Calculated properties

Au4Pd3 in I4/mmm, no. 139, at the lattice parameters of Au4Cu3 by r²SCAN (remark: without LO-TO splitting) -> highest optical phonon frequency at Γ 229 cm-1
Zr2NiSi2 in Immm, no. 71 by GGA-PBEsol (remark: without LO-TO splitting) -> highest optical phonon frequency at Γ 394 cm-1
Ta3N2S in P63/mmc by MACE-MPA-0 (machine-learned potential) (remark: without LO-TO splitting) -> highest optical phonon frequency at Γ 407 cm-1
TiPdGe in P-62m, no. 189, under biaxial strain of +2.4% in the (0001) plane by SevenNet-0 (machine-learned potential) (remark: without LO-TO splitting) -> highest optical phonon frequency at Γ 218 cm-1
AlSn3Cu2 in Fmm2 by r²SCAN (remark: without LO-TO splitting) -> highest optical phonon frequency at Γ 174 cm-1
VPtGa in P6_3/mmc, no. 194 by PET-OMat-S (machine-learned potential) (remark: not the ground state; without LO-TO splitting) -> highest optical phonon frequency at Γ 225 cm-1
TiGeO4 in I-4m2, no. 119, under biaxial strain of -3.6% in the (110) plane by HISS (remark: without LO-TO splitting) -> highest optical phonon frequency at Γ 820 cm-1
Al2Hf2O7 in C2/m, no. 12 by r²SCAN+D3(BJ)-ATM (remark: without LO-TO splitting) -> highest optical phonon frequency at Γ 920 cm-1
Pd4Se in P-42_1c, no. 114, under biaxial strain of -2% in the (001) plane by GGA-PBEsol (remark: without LO-TO splitting) -> highest optical phonon frequency at Γ 239 cm-1
Ag2Cu in I4/mcm, no. 140 by PET-OMAD-S (machine-learned potential) (remark: without LO-TO splitting) -> highest optical phonon frequency at Γ 287 cm-1
HfZr3CN3 in Pm-3m, no. 221 by GGA-PBEsol (remark: without LO-TO splitting) -> highest optical phonon frequency at Γ 557 cm-1
Lu2BiSbO6 in R3, no. 146, under biaxial strain of +0.5% in the (0001) plane by r²SCAN (remark: doubtful; without LO-TO splitting) -> highest optical phonon frequency at Γ 702 cm-1
CuNiGe3O8 in Cm, no. 8, -2.25% (100) biaxial strain, out-of-plane dimension fixed by HSE (remark: without LO-TO splitting) -> highest optical phonon frequency at Γ 797 cm-1
Mg2Sn2P3As in C2, no. 5, under biaxial strain of +0.75% in the (001) plane by HISS (remark: without LO-TO splitting) -> highest optical phonon frequency at Γ 366 cm-1
HgTa2O6 in Imm2, no. 44 by MACE-MPA-0 (machine-learned potential) (remark: without LO-TO splitting) -> highest optical phonon frequency at Γ 876 cm-1
In3Ga2Al2Sb7 in I-4m2 by PET-OMAD-S (machine-learned potential) (remark: without LO-TO splitting) -> highest optical phonon frequency at Γ 314 cm-1
CdHgZn2S4 in P-42m, no. 111 by PET-OMAD-S (machine-learned potential) (remark: without LO-TO splitting) -> highest optical phonon frequency at Γ 302 cm-1
Rb3AsO4 in P6_3, no. 173 by HSE (remark: without LO-TO splitting) -> highest optical phonon frequency at Γ 818 cm-1
L12 Pd3Sn by HISS (remark: without LO-TO splitting) -> highest optical phonon frequency at Γ 205 cm-1
double perovskite Ba2ScSbO6 by LDA (remark: without LO-TO splitting) -> highest optical phonon frequency at Γ 754 cm-1
BaPdLiGa in R3m by HSE (remark: without LO-TO splitting) -> highest optical phonon frequency at Γ 359 cm-1
MoCd4 in Im-3m, no. 229 by GGA-PBEsol (remark: without LO-TO splitting) -> highest optical phonon frequency at Γ 229 cm-1
BiSBr in P2_1/m, no. 11, +1.6% (100) biaxial strain, out-of-plane dimension fixed by MACE-MPA-0+D3(BJ) (machine-learned potential) (remark: without LO-TO splitting) -> highest optical phonon frequency at Γ 274 cm-1; vs lab value: BiSBr (Pnma): highest zone-centre phonon = 287 cm⁻¹ (at room temperature, by Raman spectroscopy, on crystals)
ZrCo3B in Pm-3m by GAM (remark: without LO-TO splitting) -> highest optical phonon frequency at Γ 753 cm-1